According to r2SCAN meta-GGA, AgAuTi<sub>2</sub> (space group Pmma) has a unit-cell parameter a of 4.643 Å, a b lattice parameter of 4.643 Å, a lattice parameter c of 6.247 Å, a density ρ of 9.879 g/cm^3, a mean nearest-neighbor separation of 2.730 Å and a shortest Au–X distance (X any atom) of 2.714 Å.

According to PET-OMat-S (machine-learned potential), FeV (space group P4/nmm) has a cell volume per atom of 12.2 Å³/atom. In experiments on FeV (Pm-3m), the volume is 12.32 Å³/atom (diffraction).